Calculated properties

crystal & symmetry & system & functional & V/N [Å^3/atom] & measured \\
\hline
yttrium orthotantalate & I$\bar{4}$m2 & +0.8% (001) biaxial strain & DFT (PBEsol) & 14.7 & unstrained YTaO4 (P2/c): volume = 12.22 Å³/atom (diffraction) \\